First-principles data

compound & symmetry & case & functional & volume per atom [Å³/atom] & lab value \\
\hline
Sr$_5$BaSe$_2$Te$_4$ & C2/m, no. 12 & - & GGA-PBEsol & 35 & - \\
AlIn$_5$As$_2$Sb$_4$ & P3m1, no. 156 & - & r²SCAN & 32 & - \\
InCuAg$_2$ & P4/mmm, no. 123 & - & HSE & 17 & - \\
MoHf$_2$SiC$_4$ & P3m1, no. 156 & - & PET-OMAD-S (machine-learned potential) & 14 & - \\
ordered Cs$_{0.5}$K$_{1.5}$S & P$\bar{4}$m2, no. 115 & - & HSE & 37 & - \\
ordered Cs$_{0.25}$Rb$_{0.25}$K$_{0.5}$CdAs & C2/m, no. 12 & - & optB88-vdW & 31 & - \\
ordered Zn$_{0.4}$Hg$_{0.6}$S$_{0.2}$Te$_{0.8}$ & Cm, no. 8 & - & HSE & 31 & - \\
SnSi$_2$ & Imm2, no. 44 & - & PET-MAD-S 1.6 (machine-learned potential) & 25 & - \\
Cu3PtCd8 & Pm-3m & - & r²SCAN & 20 & - \\
MgCd3S4 & P-43m & - & r²SCAN & 25 & - \\
RuTiCN & P$\bar{3}$m1, no. 164 & - & GGA-PBEsol & 10 & - \\
Ge2Si & Imm2 & -4.5% uniaxial strain along [001] & GGA-PBEsol & 21 & - \\
ordered NiAl$_{0.75}$In$_{1.25}$ & P$\bar{4}$3m, no. 215 & - & HISS & 18 & - \\
rock salt tin monotelluride & Fm$\bar{3}$m, no. 225 & ε_[001] = -0.75%, uniaxial & HISS & 32 & unstrained SnTe (Fm-3m): volume 31.45 Å³/atom (diffraction) \\
In$_2$Pd & P4/mmm, no. 123 & - & AM05 & 21 & - \\
AlB$_3$N$_4$ & P$\bar{4}$m2, no. 115 & at p = 6 GPa & PET-OMAD-S (machine-learned potential) & 7 & - \\
chalcopyrite AgAlS2 & I-42d & - & PET-OMAD-S (machine-learned potential) & 21 & volume 20.80 Å³/atom (diffraction) \\
ordered GeZr$_{0.5}$Ti$_{0.5}$O$_4$ & Cmm2, no. 35 & - & GGA-PBEsol & 10 & - \\
ZnPbSb2 (zinc lead antimonide) & I-42d & - & SevenNet-l3i5 (machine-learned potential) & 34 & - \\
Rb$_2$IBrF$_2$ & Cmcm, no. 63 & - & HISS & 29 & - \\
A15 PtCr$_3$ & Pm$\bar{3}$n, no. 223 & at p = 1.5 GPa & r2SCAN+SOC & 12 & PtCr3 (Pm-3n) at ambient pressure: volume 13.03 Å³/atom (diffraction) \\
Sc2InN3 & P-3m1 & at 2 GPa & PET-MAD-S 1.6+D3(BJ) (machine-learned potential) & 11 & - \\
Cs2TiBr5I & I4mm & -0.5% biaxial strain in the (110) plane & PET-MAD-S 1.6 (machine-learned potential) & 36 & - \\
ZnCuAgSiS$_4$ & I$\bar{4}$, no. 82 & - & SOGGA11 & 20 & - \\
Mo2TaSi3 & Amm2 & - & rev-vdW-DF2 & 15 & - \\
Ti2Ni5Pd & I4/mmm & - & r²SCAN & 12 & - \\
Ni$_3$Pt$_6$NbSc$_2$ & C2/m, no. 12 & - & GGA-PBEsol & 14 & - \\
PdRb$_2$As$_2$ & Cmcm, no. 63 & - & GGA-PBEsol & 30 & - \\
ScBe$_5$ & P6/mmm, no. 191 & - & rSCAN & 10 & - \\
Zn$_6$S$_5$Se & C222, no. 21 & - & Stillinger-Weber (force field) & 20 & - \\
Ga$_3$AuPt$_2$Mg$_3$ & P$\bar{6}$2m, no. 189 & - & HSEsol & 17 & - \\
ordered CoGa$_{0.5}$Al$_{0.5}$ & P4/mmm, no. 123 & - & MACE-MPA-0 (machine-learned potential) & 12 & - \\